[HSE06] TiWMoAl (No. 216), (110) surface, 8.8 Å film: workfunction = 4.69 eV
[r²SCAN] Mg2Cd3STe4 (No. 160): formation enthalpy = -0.82 eV atom⁻¹
[HSE06] Hf2TiPd2Ni2Sb4 (No. 1), cobalt substituting for nickel (Co_Ni) (site 1 of 2), 1 in 6: electronic DOS in a window of about ±0.4 eV centered on the Fermi energy = 0.205 states/eV per atom
[PBEsol] GaB4P4Sb (Imm2), neutral B vacancy (site 3 of 4), 50-atom cell, from the pure elements: energy of formation = 2.69 eV
[r²SCAN] ordered In0.75Ga0.25As (No. 156), neutral indium monovacancy (V_In) (site 2 of 3), 32-atom cell, from the pure elements (remark: doubtful): energy of formation = 3.66 eV
[PBEsol] La2SnGe2 (No. 127), neutral lanthanum-on-tin antisite (La_Sn), 30-atom cell, from the pure elements: energy of formation = 0.38 eV
[BEEF-vdW] BaPt4Al4 (No. 87), (101) surface, 8.2 Å film (remark: doubtful): electronic DOS in a window of about ±0.2 eV centered on the Fermi energy = 0.421 states/eV per atom
[HSE12s] TiCoAl (No. 63): electronic DOS in a window of about ±0.2 eV centered on the Fermi energy = 0.318 states/eV per atom
[r²SCAN] Ru2CoNi2Al5 (P4/mmm), neutral Ni vacancy, 40-atom cell (remark: doubtful): total spin magnetic moment of the cell = 2.319 μ_B
[r2SCAN+rVV10] Fe3Ni (R-3m), (0001) surface, 4.8 Å film: net magnetization = 2.38 μB/atom
[PBEsol] Ta2NbWRu2 (No. 65): electronic DOS in a window of about ±0.2 eV centered on the Fermi energy = 0.724 states/eV per atom, arithmetic mean of the Voigt and Reuss shear moduli = 104.0 GPa, modulus of elasticity (Hill average) = 276.2 GPa, Poisson's ratio νH in the Hill approximation = 0.328, polycrystalline P-wave velocity = 5.248 km/s, vt (polycrystal) = 2.658 km/s
[r²SCAN] wolframite-type MgWO4 (P2/c), Bi substituting for W, 1 in 8: a = 4.702 angstrom, b-axis lattice constant = 5.714 angstrom, c = 4.965 angstrom, ⟨dNN⟩ (dopant site, 6-fold coordination) = 2.091 angstrom, relative change in volume per atom = 1.701 %
[LDA] ordered Rb0.5K0.5C (No. 62), (010) surface, 11.4 Å film: theoretical Eg = 2.79 eV
[N12] PdAu2Zn5 (No. 12), indium substituting for palladium (In_Pd), 1 in 4: electronic DOS in a window of about ±0.4 eV centered on the Fermi energy = 0.234 states/eV per atom
[BEEF-vdW] SrPdZnGe2 (No. 119), platinum substituting for palladium (Pt_Pd), 1 in 5: electronic DOS in a window of about ±0.4 eV centered on the Fermi energy = 0.339 states/eV per atom
[r²SCAN] PdNi2B (No. 63), (010) surface, 8.3 Å film: workfunction = 4.75 eV
[LDA] CoSn8 (No. 157): electronic DOS in a window of about ±0.4 eV centered on the Fermi energy = 0.582 states/eV per atom
[r²SCAN] Al3PAsSb (P1), Ti substituting for Al (site 6 of 6), 1 in 24: a = 4.065 angstrom, b-axis lattice constant = 7.120 angstrom, c = 10.83 angstrom, ⟨dNN⟩ (dopant site, 4-fold coordination) = 2.608 angstrom, relative change in volume per atom = 0.303 %
[HSE06] InAl2NAs2, (11-20)-oriented film, about 8 Å thick (on the ordered crystal's own axes), with Sb for the outermost As: IP = 5.56 eV
[HSE06] Ti3InS6 (No. 164): electronic DOS in a window of about ±0.4 eV centered on the Fermi energy = 0.289 states/eV per atom
[HSE06] YbAl2Ge2, (0001)-oriented film, about 14 Å thick, with In for the outermost Al: theoretical Eg = 0.00 eV
[HISS+SOC] HfPdGe (No. 62): volume = 16.6 Å³ per atom
[r2SCAN+SOC] La3Pt2Ge4 (C2/m): electronic DOS in a window of about ±0.4 eV centered on the Fermi energy = 0.472 states/eV per atom
[OFR2] NpS (Fm-3m): electronic DOS in a window of about ±0.2 eV centered on the Fermi energy = 1.937 states/eV per atom, mean carrier speed at the Fermi energy = 1.485 10⁵ m/s, spin polarization ratio near the Fermi energy = 65.88 %, maximum atom-resolved spin moment = 3.508 μ_B; vs measured: ordered moment 0.7 μB (for Np)